1. Na1 P1 Sn1 (space group P6_3mc): r2SCAN E_f -0.39 eV per atom
2. CaAlGe (space group P63/mmc): r2SCAN E_f -0.55 eV per atom
3. K1 Mg2 Na2 Sb4 (space group P4/nmm): r2SCAN width of the transparency window above the lowest plasmon 0.45 eV, hyperbolic window width ΔE 1.13 eV, chroma C* 42, perceptual lightness L* 69, color coordinate a* 25, CIE b* 34
4. SrCuAl2Si (space group I4mm): r2SCAN E_f -0.41 eV per atom
5. Ba1 Si1 (space group Cmcm): PBEsol intrinsic resistivity at 300 K 61.4 μΩ·cm
6. BaCu3Te3 (space group P4/nmm): r2SCAN, from the Fermi surface mean plasma frequency 3.53 eV
7. Al1 As1 O4 (space group I-4): r2SCAN+rVV10 mass per unit volume 2.92 g/cm3, signed distance to the hull of all other phases (positive above) 63 meV per atom, atomisation energy per atom 5.21 eV per atom [observed: Al1 As1 O4 (trigonal, P3121): density 3.25 g/cm³ (298 K)]
8. Sc5Rh4Cd7 (space group P4/mmm): r2SCAN mass per unit volume 7.70 g/cm3, signed distance to the hull of all other phases (positive above) 35 meV per atom, atomisation energy per atom 3.65 eV per atom, total density of states (TDOS) at EF 0.39 per eV per atom
9. Hg1 O6 Sr2 U1 (space group R-3m), temperature: 300: r2SCAN highest principal lattice thermal conductivity (LTC) at room temperature from an r2SCAN phonon BTE calculation 6.70 W/m·K, κ_lat along the lowest-conductivity axis (T = 300 K, r²SCAN) 5.86 W/m·K, maximum-to-minimum directional phonon thermal conductivity ratio at room temperature from the r²SCAN functional 1.1, isotope-pure κph at room temperature, averaged over directions (BTE, r2SCAN) 6.45 W/m·K, mean relative phonon linewidth at room temperature (r2SCAN) 2.1 %, four-phonon scattering rate of heat-carrying phonons normalized to their total rate at room temperature (Boltzmann equation, r2SCAN functional) 5 %
10. PtAu2 (space group I4/mmm): r2SCAN mass per unit volume 19.45 g/cm3, signed distance to the hull of all other phases (positive above) 32 meV per atom, total density of states (TDOS) at EF 0.42 per eV per atom
11. Co1 Ni3 O4 (space group I4/mmm): r2SCAN+U cell volume per atom 9.3 Å³ per atom
12. Cu3 Mo2 O9 (space group P-1): r2SCAN E_f -1.53 eV per atom
13. K1 Na1 O1 (space group P4/nmm): HSE06 calculated bandgap 3.84 eV
14. F8 N1 Sb1 (space group P1): r2SCAN+D4 mass per unit volume 3.34 g/cm3
15. Pb2SbCl (space group P-6m2): r2SCAN+rVV10 mass per unit volume 7.44 g/cm3, signed distance to the hull of all other phases (positive above) 27 meV per atom, atomisation energy per atom 3.13 eV per atom, total density of states (TDOS) at EF 0.04 per eV per atom
16. Ca1 Cu2 Ga2 (space group I4/mmm): r2SCAN E_f -0.33 eV per atom
17. Cr1 S2 Tl1 (space group R-3m): r2SCAN+rVV10 cell volume per atom 20.4 Å³ per atom [observed: Cr1 S2 Tl1 (R3m): volume 19.80 Å³/atom (diffraction)]
18. Cu2 Mg1 Te2 (space group P-3m1): r2SCAN+rVV10 E_f -0.35 eV per atom
19. LaCoBe2 (space group R3m): r2SCAN+rVV10 cell volume per atom 15.8 Å³ per atom
20. La2Os2I (space group P63/mmc): r2SCAN+rVV10, from the Fermi surface mean plasma frequency 2.22 eV
21. perovskite KZnF3: r2SCAN+rVV10 total magnetic moment per atom 0.00 Bohr magnetons per atom
22. Ga1 Se2 Tl1 (space group I4/mcm): r2SCAN ε_inf 8.51 [observed: Ga1 Se2 Tl1 (C2/c): electronic permittivity 7.84 (in the basal plane, 300 K, Wemple-DiDomenico fit to the visible and near-infrared index)]
23. I6 O6 Tl4 (space group C2/m): r2SCAN+rVV10 total magnetic moment per atom 0.00 Bohr magnetons per atom
24. P2 Se6 Zn2 (space group C2/m): r2SCAN+rVV10 electron effective mass for density of states calculations 0.24 mₑ, electron effective mass in the lightest direction 0.16 mₑ, heaviest principal electron mass 0.60 mₑ, vertical energy gap from the conduction band edge to the next band up 0.98 eV, hole DOS mass 1.32 mₑ, effective hole mass mh* along the direction of smallest mass 0.43 mₑ